Computed values

r2SCAN gives the point defect Mg(Ag) in CaAu10Ag2 (P-1) (substitution level 1/4) a unit-cell edge length a of 5.629 Å, a b of 7.136 Å, a c of 7.272 Å, a mean dopant-site bond length (CN = 10) of 2.763 Å and a ΔV_atom/V_atom of -0.251 %. r2SCAN predicts that Ag12InSn3 (P4/mmm) has a unit-cell edge length a of 4.183 Å and a c of 17.12 Å. r2SCAN gives TaW4 (I4/m) a unit-cell edge length a of 7.139 Å and a c of 3.187 Å. r2SCAN gives the point defect Pd(Cu) (4-fold site) in La2Cu3AuAs4 (C222) (substitution level 1/9) a unit-cell edge length a of 6.278 Å, a b of 6.264 Å, a c of 9.817 Å, a mean dopant-site bond length (CN = 4) of 2.723 Å and a ΔV_atom/V_atom of 0.139 %. r2SCAN gives Se substituting for O in ScCuOS (R-3m) (1 in 8) a unit-cell edge length a of 3.828 Å, a c of 28.92 Å, a mean dopant-site bond length (CN = 4) of 2.562 Å and a ΔV_atom/V_atom of 6.928 %. r2SCAN predicts that Li substituting for Pd in LaRhPdGa2 (I-4m2) (1 in 5) has a unit-cell edge length a of 4.300 Å, a c of 10.36 Å, a mean dopant-site bond length (CN = 4) of 2.441 Å and a ΔV_atom/V_atom of 0.239 %. r2SCAN gives the point defect Hg(In) (site 1 of 2) in In2PbBr6 (R3) (substitution level 1/8) a unit-cell edge length a of 7.494 Å, a c of 18.99 Å, a mean dopant-site bond length (CN = 6) of 2.833 Å and a ΔV_atom/V_atom of 0.226 %. r2SCAN gives the point defect Cu(V) in D022 VPt3 (I4/mmm) (substitution level 1/8) (remark: doubtful) a unit-cell edge length a of 3.863 Å, a c of 7.876 Å, a mean dopant-site bond length (CN = 12) of 2.770 Å and a ΔV_atom/V_atom of -0.194 %. r2SCAN predicts that the point defect Ni(Pt) (site 2 of 4) in CaY3Pt8 (P3m1) (substitution level 1/24) has a unit-cell edge length a of 5.422 Å, a c of 8.756 Å, a mean dopant-site bond length (CN = 6) of 2.624 Å and a ΔV_atom/V_atom of -0.792 %. HSE06 predicts that CN (Pnnm) has a unit-cell edge length a of 3.912 Å, a b of 5.263 Å and a c of 2.357 Å. Experimentally, it has a = 3.935 Å (single crystal, synchrotron single-crystal XRD, on the paper's own axes). r2SCAN gives Al substituting for B in SrIr2B2 (Fddd) (1 in 12) a unit-cell edge length a of 6.092 Å, a b of 9.497 Å, a c of 10.88 Å, a mean dopant-site bond length (CN = 4) of 2.352 Å and a ΔV_atom/V_atom of 2.966 %. r2SCAN+D3(BJ) gives the point defect Ta(Hf) in CdI2-type hafnium ditelluride (substitution level 1/9) a unit-cell edge length a of 3.934 Å, a c of 6.768 Å, a mean dopant-site bond length (CN = 6) of 2.820 Å and a ΔV_atom/V_atom of -1.905 %. r2SCAN predicts that Ag5Cu4 (P-3m1) has a unit-cell edge length a of 2.794 Å, a c of 19.79 Å, a ρ_calc of 9.852 g cm⁻³, a nearest-neighbor distance averaged over all atoms of 2.635 Å and a minimum atomic pair distance r_min of 2.479 Å. r2SCAN+D3(BJ) gives Cl substituting for Se in Ta2Se (P4/nmm) (1 in 8) a unit-cell edge length a of 3.364 Å, a c of 9.938 Å, a mean dopant-site bond length (CN = 5) of 2.704 Å and a ΔV_atom/V_atom of 0.038 %. HSE06 gives Ba2Lu2O5 (Ima2) a unit-cell edge length a of 16.54 Å, a b of 6.326 Å and a c of 6.145 Å. PBEsol gives RhNi3 (I4/mmm) a unit-cell edge length a of 3.549 Å, a c of 7.178 Å, a ρ_calc of 10.25 g cm⁻³, a nearest-neighbor distance averaged over all atoms of 2.509 Å and a minimum atomic pair distance r_min of 2.509 Å.